DFT results

HfSi$_{2}$W (#11)
functional: optB88-vdW
V/N: 15.8 Å³ per atom

Hg$_{3}$Mg$_{3}$Se$_{5}$Te (#156)
functional: CAM-B3LYP
V/N: 29.0 Å³ per atom

CdZn4STe4 (I-4)
functional: PBE0-1/3
V/N: 27.8 Å³ per atom

InLaYZn (#216)
functional: PBEsol
V/N: 25.9 Å³ per atom

RuW$_{2}$ (#65)
functional: HSE06
V/N: 15.1 Å³ per atom

ordered W$_{0.8}$Mo$_{0.2}$C (#187)
functional: r2SCAN+SOC
V/N: 10.4 Å³ per atom

bridgmanite (magnesium metasilicate) (#62)
functional: r2SCAN+D3(BJ)-ATM
V/N: 8.1 Å³ per atom
observed: volume 8.13 Å³/atom (diffraction)

Br$_{2}$Cs$_{2}$I$_{4}$S (#139)
functional: PBEsol
V/N: 37.4 Å³ per atom

GaMgRhZn (#216)
functional: HSE12s
V/N: 14.7 Å³ per atom

Sb4Se3 (R-3m), at 2 GPa
functional: r2SCAN+D3(BJ)
V/N: 26.9 Å³ per atom

NiPSi (#216)
functional: LDA
V/N: 13.1 Å³ per atom

Al$_{2}$AsIn$_{3}$Sb$_{4}$ (#160), ε$_{biax}$ = +2% in the (10-10) plane
functional: r2SCAN
V/N: 32.3 Å³ per atom